First-principles data

PBE0@PBE gives a neutral tellurium-on-sulfur antisite in Ge4SSe2Te (Pm) (32-atom simulation cell) a computed widest gap near the Fermi level of 1.353 eV and a computed gap between filled and empty levels of 1.353 eV.
PBE predicts that a niobium atom occupying a tungsten lattice site in WMoSe4 (P-3m1) (1 out of 6) has a computed widest gap near the Fermi level of 0.570 eV and a computed gap between filled and empty levels of 0.000 eV. When Mo0.5W0.5Se2 (monolayer, P63/mmc) is measured, the optical gap is 1.57 eV (monolayer, 300 K, photoluminescence).
PBE predicts that a neutral gallium vacancy in a sheet of InGaSe2 (32-atom simulation cell) has a computed widest gap near the Fermi level of 1.161 eV and a computed gap between filled and empty levels of 0.000 eV.
PBEsol gives CsRbKCrF6 (F-43m) a computed widest gap near the Fermi level of 2.285 eV and a computed gap between filled and empty levels of 2.285 eV.
LDA predicts that a neutral oxygen vacancy (next to 2 Ge and 1 Sn) in SnGe2SiO8 (C2/m) (36-atom simulation cell) has a computed widest gap near the Fermi level of 2.515 eV and a computed gap between filled and empty levels of 2.515 eV.
LDA gives Sr2HfSnO6 (I4/m) a computed widest gap near the Fermi level of 4.212 eV and a computed gap between filled and empty levels of 4.212 eV.
PBEsol0 predicts that a gold atom occupying a palladium lattice site in Mg2Pd3O8 (P6_3mc) (1 out of 6) has a computed widest gap near the Fermi level of 0.614 eV and a computed gap between filled and empty levels of 0.000 eV.
PBE gives a nitrogen atom occupying an oxygen lattice site (site 2 of 4) in HfZr3O8 (P-4m2) (N doping level: 6.25%) a computed widest gap near the Fermi level of 2.879 eV and a computed gap between filled and empty levels of 0.000 eV.
r²SCAN+rVV10 predicts that a cobalt atom occupying a nickel lattice site in half-Heusler ScNiSb (1 out of 16) has a computed widest gap near the Fermi level of 0.361 eV and a computed gap between filled and empty levels of 0.000 eV. Measurements on undoped ScNiSb (F-43m) find a band gap of 0.38 eV (Arrhenius fit of resistivity).
HSE06@PBE gives a neutral selenium-on-sulfur antisite (site 2 of 3) in Cd3ZnS3Se (P3m1) (32-atom simulation cell) a computed widest gap near the Fermi level of 1.950 eV and a computed gap between filled and empty levels of 1.950 eV.
HSE03 gives a neutral sulfur-on-selenium antisite in a sheet of In2SeS (36-atom simulation cell) a computed widest gap near the Fermi level of 2.426 eV and a computed gap between filled and empty levels of 2.426 eV.
WC gives a silver atom occupying a zinc lattice site (site 5 of 5) in Mg2Zn5O7 (R3m) (1 out of 15) a computed widest gap near the Fermi level of 0.894 eV and a computed gap between filled and empty levels of 0.000 eV.